[PW91] rhombohedral AlFeBi₂O₆ (space group R3), under uniaxial strain of +2% in the [0001] direction (remark: doubtful): average electron effective mass = 8.42 m_0
[PBEsol] yavapaiite-type BaGeP₂O₈ (space group C2/m), under uniaxial strain of -2% in the [100] direction: average electron effective mass = 0.62 m_0
[rev-vdW-DF2] α-SnSe (space group Pnma), +2.4% biaxial strain in the (100) plane: average electron effective mass = 0.20 m_0
[PBEsol] MgZn2O3 (space group Cc), -1.5% uniaxial strain along [001]: average electron effective mass = 0.23 m_0
[r2SCAN] hexagonal Al₂GaN₃ (space group P6₃mc): average electron effective mass = 0.27 m_0
[PBEsol] monoclinic NbZn₂AsO₇ (space group C2/m): average electron effective mass = 0.53 m_0
[PBE] orthorhombic Zr₃SrBa₂O₉ (space group Pmm2): average electron effective mass = 0.54 m_0
[PBEsol] monoclinic Si (space group C2/m), (001) in-plane biaxial strain of -0.8% (remark: doubtful: the gap is so narrow that the bands may be inverted): average electron effective mass = 0.30 m_0 [experimental value: unstrained Si (Fd-3m): electron mass 0.26 mₑ (a conductivity mass)]
[PBE] Pb2ZrSnO6 (space group Cm): average electron effective mass = 0.33 m_0
[PBEsol] theta-Al₂O₃ (space group C2/m), pressurized to 5 GPa: average electron effective mass = 0.38 m_0
[GFN1-xTB (tight binding)] orthorhombic ZrSi₄C₅ (space group Imm2): average electron effective mass = 1.20 m_0
[GFN1-xTB (tight binding)] monoclinic B₅NP₄ (space group Cm), under uniaxial strain of -3% in the [010] direction: average electron effective mass = 0.62 m_0
[PBEsol] monoclinic SnMg₅O₆ (space group Cm): average electron effective mass = 0.58 m_0
[vdW-DF-cx] tetragonal NbRb₃O₈ (space group I4̄2m): average electron effective mass = 2.05 m_0
[PBEsol] KLaMg2O4 (space group P4/mmm), +3% biaxial strain in the (001) plane: average electron effective mass = 0.31 m_0
[r2SCAN] tetragonal Ti₂SrBaO₆ (space group P4/mmm), strained +1.5% in shear between [110] and [001] (remark: doubtful: the result may have an error that comes from the set-up or the analysis): average electron effective mass = 0.64 m_0
[PBEsol] In3GaSe3S, sheet, +1.5% biaxial strain in its plane: average electron effective mass = 0.18 m_0
[rev-vdW-DF2] MgGeO2 (space group Cmc21): average electron effective mass = 0.42 m_0
[PBE] cubic ZnLiP (space group F4̄3m): average electron effective mass = 0.32 m_0
[PBEsol] monoclinic Mg₄SSe₂Te (space group Cm): average electron effective mass = 0.19 m_0
[PBE+D3(BJ)] trigonal ordered CdS₀.₅Se₀.₅ (space group P3m1), (112̄0) in-plane biaxial strain of +1.5%: average electron effective mass = 0.10 m_0
[PBEsol] monoclinic HfGeSi₂O₈ (space group Pm): average electron effective mass = 0.58 m_0
[PBEsol] trigonal ordered Sn₀.₅Si₀.₅O₂ (space group P321): average electron effective mass = 0.49 m_0
[r2SCAN] monoclinic ZrGeSi₂O₈ (space group C2/m), pressurized to 2 GPa: average electron effective mass = 1.11 m_0